## GaAl₅P₃As₃ (space group P3m1, No. 156), +1% biaxial strain parallel to (0001)
r2SCAN+rVV10 results
directional harmonic mean hole mass ⟨1/mh*⟩⁻¹: 0.304 m₀

## ordered VSe₁.₅Te₀.₅, freestanding sheet, at the lattice parameters of Mo₂Se₃Te
GGA-PBE results
magnetization M: 0.33 μ_B/atom

## aluminum nitride (space group F-43m, No. 216), +1% axial strain in the [001] direction
CHGNet 0.3.0+D3(BJ) (machine-learned potential) results
volume per atom: 10.5 Å³/atom
observed: unstrained AlN (P63mc): volume 10.43 Å³/atom (diffraction)

## ordered Cd₀.₅Zn₀.₅In₂O₄ (space group F-43m, No. 216)
GGA-PBEsol results
arithmetic mean of the Voigt and Reuss shear moduli: 50.53 GPa
Hill-averaged Young's modulus: 135.8 GPa
elastic constant C11: 193.8 GPa
elastic constant C12: 119.9 GPa
elastic constant C44: 62.29 GPa

## WReSe4 (space group P-6m2)
LDA results
magnetization M: 0.00 μ_B/atom

## Pb₂ZrSnO₆ (space group R3m, No. 160)
LDA results
volume per atom: 13.8 Å³/atom

## WAs (space group P6₃mc, No. 186)
WC results
E_form: 0.43 eV atom⁻¹

## ordered SnS₁.₅Se₀.₅ (space group P2₁/m, No. 11)
PBE+D3(BJ) results
volume per atom: 23.2 Å³/atom

## ordered Mg₀.₅Zn₀.₅Se (space group P3m1, No. 156), +0.75% axial strain in the [0001] direction
GGA-PBE results
energy difference ΔE with respect to the unstrained lattice: 0.175 meV per atom
uniaxial stress σ (positive in tension): 0.455 GPa

## Al2AsSb (space group P-4m2)
r²SCAN results
volume per atom: 26.1 Å³/atom

## Na2S (space group Pnma)
PBE+D4 results
theoretical Eg: 2.24 eV

## TiCo₂Hg (space group Fm-3m, No. 225)
PET-OMat-S (machine-learned potential) results
arithmetic mean of the Voigt and Reuss shear moduli: 40.85 GPa
Hill-averaged Young's modulus: 112.6 GPa
elastic constant C11: 187.0 GPa
elastic constant C12: 138.8 GPa
elastic constant C44: 58.10 GPa
Poisson's ratio (Voigt–Reuss–Hill average): 0.379

## ZnGePAs (space group R3m, No. 160), +1% biaxial strain parallel to (0001)
GGA-PBE results
volume per atom: 22.6 Å³/atom

## Pt₃PdGeSi₃ (space group Pm, No. 6), at the lattice parameters of Pt₃NiGeSi₃
optB88-vdW results
density of states within about 0.2 eV of the Fermi energy: 0.251 states/eV per atom

## Ga3Al3P5As (space group P3m1), +1% biaxial strain in the (0001) plane
HSE06@PBE results
theoretical Eg: 2.04 eV

## SnGeSiN4 (space group Cm), +1% biaxial strain in the (001) plane, other dimensions held
GGA-PBEsol results
conduction-band effective mass: 0.24 m₀

## ordered Cd₀.₂Hg₀.₈Te (space group I-4m2, No. 119)
GGA-PBE results
length of lattice vector a: 4.718 Å
c-axis lattice parameter: 33.04 Å
D_calc: 7.011 g/cm³
mean NN distance: 2.878 Å
minimum first-shell coordination distance d_min of Cd: 2.871 Å
first-shell Cd bond distance (max.): 2.871 Å

## 3R-MoSSe (space group R3m, No. 160)
GFN1-xTB (tight binding) results
remark: doubtful: it relaxed to a cell whose proportions differ from the given one's by over 8%
theoretical Eg: 1.04 eV
observed: MoSSe (P3m1): optical gap 1.78 eV (film, 1 layer, 0 K, photoluminescence of the neutral exciton)

## W4Cu3 (space group Fmm2)
revPBE results
remark: doubtful: it includes the strain energy of another functional's geometry
E_form: 0.27 eV atom⁻¹

## W₂TaSi₃ (space group Cm, No. 8)
PET-OMAD-S (machine-learned potential) results
arithmetic mean of the Voigt and Reuss shear moduli: 118.7 GPa
Hill-averaged Young's modulus: 300.8 GPa
Poisson's ratio (Voigt–Reuss–Hill average): 0.267
polycrystalline longitudinal sound velocity: 5.592 km/s
transverse sound velocity vt of the polycrystalline aggregate: 3.153 km/s
elastic-constant Debye temperature TD: 426.6 K

## GeSiN₂O (space group Cm, No. 8), +1.5% axial strain in the [010] direction
GGA-PBE results
first-shell Ge bond distance (max.): 1.862 Å
avg. transverse strain εT: -0.344 %

## Sn₄Ge₃C (space group P-43m, No. 215), -1.2% axial strain in the [111] direction
GFN1-xTB (tight binding) results
remark: doubtful: the cells may differ in a second way, such as a distortion that only some of them made, so their differences needn't come from the stated change
volume per atom: 23.3 Å³/atom

## CoAuAs2S2 (space group P21), +1.5% biaxial strain in the (010) plane
GGA-PBE results
density of states within about 0.4 eV of the Fermi energy: 0.536 states/eV per atom
energy difference ΔE with respect to the unstrained lattice: 4.324 meV per atom
mean in-plane stress σ∥ (positive = tensile): 2.639 GPa

## SnSiO4 (space group Cc), +2.4% uniaxial strain along [010]
r²SCAN results
conduction-band effective mass: 0.54 m₀